DFT results

crystal  space group  case  method  remark  result  experimental value
InGa₃Se₃S  P3m1  external pressure of 1 GPa  PET-OMat-S+D3(BJ) (machine-learned potential)  -  V/N 24 Å³/atom  -
willemite-II Si₃N₄  I4̄3d  external pressure of 1.5 GPa  HSE06@PBE  -  calculated minimum direct band gap 5.695 eV  Si3N4 (c (cubic), Fd-3m) at ambient pressure: band gap 4.8 eV
InAlN₂  R3m  -  PBEsol  -  CBM effective mass 0.13 m_e  -
SnSiGe₂  P3m1  -  rSCAN  -  DOS near EF (about ±0.2 eV) 0.050 states/eV per atom  -
CsCl-type NiAl  -  -  r2SCAN  -  bulk modulus B 185 GPa  bulk modulus 158 GPa
HfZrSiGeO8  I-4m2  +1.2% biaxial strain in the (001) plane  HSE06@PBE  -  calculated band gap 6.5 eV  -
PbRuO₃  I4/mcm  -  r2SCAN  -  magnetic moment per atom 0.4 μB per atom  -
CoNi₂Si₆  Immm  [010] axis strained uniaxially by -2%  r2SCAN  -  V/N 13 Å³/atom  -
defect chalcopyrite CdIn₂Te₄  -  -  SevenNet-l3i5+D3(BJ) (machine-learned potential)  -  ΔEf -0.3 eV per atom  -
TaCo  P-6m2  -  PBEsol  doubtful  magnetic moment per atom 0.4 μB per atom  -
Ge2Ga2Te5  P-3m1  -  r²SCAN+rVV10  -  V/N 27 Å³/atom  -
CdZn₃S₃Se  Pm  +1% (001) biaxial strain  PET-MAD-S 1.6 (machine-learned potential)  -  V/N 22 Å³/atom  -
CsGaTe2  C2/c  -  PBE+D3(BJ)  -  CBM effective mass 0.34 m_e  -
Ga2AlAs3  P-4m2  +3% biaxial strain in the (110) plane  GFN1-xTB (tight binding)  -  E(ε) − E(0) 9.520 meV atom⁻¹; mean biaxial stress (tension positive) 2.083 GPa  -
rhombohedral Ba₂BiTaO₆  -  -  PBE  -  ΔEf -2.5 eV per atom  -
rutile TiO₂  -  strained +5.4% in shear between [110] and [001]  PET-OMAD-S+D3(BJ) (machine-learned potential)  without LO-TO splitting  maximum zone-center phonon frequency (no LO-TO splitting) 802 1/cm  unstrained TiO2 (rutile, P42/mnm): highest zone-centre phonon 826 cm⁻¹ (Raman)